DFT results

[MACE-MPA-0 (machine-learned potential)] Sr2AgIn3 in Cm, no. 8 (remark: without LO-TO splitting): highest-frequency Γ mode without LO–TO splitting = 130 1/cm
[r2SCAN+SOC] ZrSi2-type HfSi2, under 16 GPa: volume = 14.6 A^3/atom; vs lab value: HfSi2 (Cmcm) at ambient pressure: volume 16.23 Å³/atom (diffraction)
[GGA-PBEsol] Mg4Nb2Pd3Au3 in I4/mmm, no. 139: mean density of states in a window of roughly ±0.4 eV centred on E_F = 0.502 states/eV per atom, G_H = 49.63 GPa, E_Hill = 131.6 GPa, highest Γ-point phonon frequency of the simulation cell = 329.1 1/cm, ν_VRH = 0.326, longitudinal wave speed c_L in a polycrystal = 4.353 km s⁻¹
[HSEsol] LaPtSn in P-6m2, no. 187: mean density of states in a window of roughly ±0.2 eV centred on E_F = 0.327 states/eV per atom, average band velocity magnitude at E_F = 6.097 10⁵ m/s
[r2SCAN meta-GGA] Mg3IrGa3Ge2 in P-62m, no. 189: e-ph resistivity at 300 K (I ∥ ab) = 23.71 uOhm cm, phonon-induced electrical resistivity in the c direction at 300 K = 19.29 uOhm cm, total EPC strength λ = 0.577, electron mean free path (EMFP) at 300 K = 6.432 nm
[r2SCAN meta-GGA] ordered LaP0.25As0.25Sb0.5 in P2/m, no. 10: formation enthalpy = -1.66 eV atom⁻¹
[HSE06 hybrid DFT] TiIr in Pnma: minimum optical phonon frequency ω_min at the Γ point (imaginary modes negative) = 81.14 1/cm
[N12] ordered In0.6Al0.4P0.4Sb0.6 in R3m, no. 160, +3% [1-100] uniaxial strain: volume = 28.5 A^3/atom